Calculated properties

According to RPBE+D3, a sheet of Bi2Te3 has an electron affinity of 4.15 eV.
At the r2SCAN level, Fe4 Sb2 Se1 Te1 (space group P-6m2, No. 187) (superlattice, 2/2 stacking) shows a net magnetization of 0.98 Bohr magnetons per atom.
According to PET-OMat-S (machine-learned potential), Hf1 N6 Nb2 Ta1 Zr2 (space group P3m1, No. 156) (superlattice, 2/2 stacking) has a mean atomic volume of 11.5 Å^3/atom.
According to PBE, Nb2 Re4 Ta1 Ti1 (space group P2₁/m, No. 11) (superlattice, 2/2 stacking) has a DOS near E_F (about ±0.4 eV) of 0.578 states/eV per atom.
According to mBJ, I2 S1 Sb2 Se1 (space group Pmn2₁, No. 31) has an effective mass of electrons of 0.39 m₀.
At the PET-MAD-S 1.6 (machine-learned potential) level, Ti3Al (space group P63/mmc) shows a formation energy of -0.32 eV atom⁻¹. Experiment gives it a formation enthalpy of -100 kJ/mol, or -0.26 eV/atom.
At the PET-OMat-S (machine-learned potential) level, Pb1 S1 Se1 Sn1 (space group R3m, No. 160) shows an isotropic shear modulus μ (Hill approximation) of 14.68 GPa, an E_VRH of 38.97 GPa, a second-order elastic constant C11 of 68.02 GPa, a second-order elastic constant C12 of 26.17 GPa, a second-order elastic constant C13 of 28.52 GPa and a second-order elastic constant C33 of 43.55 GPa.
At the LDA level, C2 Hf1 N2 Nb2 Ti1 (space group P3m1, No. 156) (superlattice, 1/1 stacking) shows a mean atomic volume of 10.5 Å^3/atom.
According to HSE06, a sheet of BiSbSe3 (two layers, turned 180°, Se over Bi) (remark: doubtful: it includes the strain energy of another functional's geometry) has a bilayer binding energy of -0.046 J m⁻².
According to GW (G0W0 from PBE), Ca1 Cl1 H1 O1 (space group P6₃mc, No. 186) has a calculated bandgap energy of 7.86 eV.
According to RPBE, PdIr (space group P-6m2) (1 + 1 superlattice) has a formation energy of 0.19 eV atom⁻¹.
According to LDA, As1 Cd2 Eu1 Sb1 (space group P-3m1, No. 164) (superlattice, 2/2 stacking) has a DOS near E_F (about ±0.4 eV) of 0.555 states/eV per atom, a spin polarization near E_F of 75.04 % and a largest on-site spin moment of 6.772 μ_B.